Calculated properties

formula; symmetry; system; method; result; lab value
orthorhombic SiAs2; Pnma; -; DFT-r2SCAN; "density ρ 4.02 g/cc; decomposition energy (negative if stable) -33 meV atom⁻¹; cohesive energy E_c 3.58 eV/atom"; SiAs2 (Pbam): density 4.3 g/cm³
orthorhombic Tl2U2O7; Imma; N incorporated on the O sublattice; the study of a defect (r2SCAN, against HSE06's band edges); defect formation energy for a midgap Fermi level, minimized over the allowed atomic chemical potentials 3.80 eV; -
ThHf2N2; R-3m; -; DFT-r2SCAN; "density ρ 12.66 g/cc; decomposition energy (negative if stable) 93 meV atom⁻¹; cohesive energy E_c 7.09 eV/atom; total density of states (TDOS) at E_F 0.61 per eV per atom"; -
rhombohedral Bi2Te3; R-3m; -; r2SCAN+rVV10; ΔH_f -0.27 eV/atom; formation enthalpy -79.21 kJ/mol, or -0.1642 eV/atom (powder, 298 K, EMF of concentration cells)
tetragonal BaCuSeCl; P4/nmm; -; DFT-r2SCAN; "shear modulus of elasticity 12 GPa; tensile modulus 32 GPa"; -
monoclinic Co16Al14SiB; Cm; -; DFT-r2SCAN; incompressibility 190 GPa; -
hexagonal MoBeB; P6_3/mmc; -; DFT (LDA); incompressibility 279 GPa; -
Ce8BiTh3O24; P-3m1; -; DFT-r2SCAN; incompressibility 187 GPa; -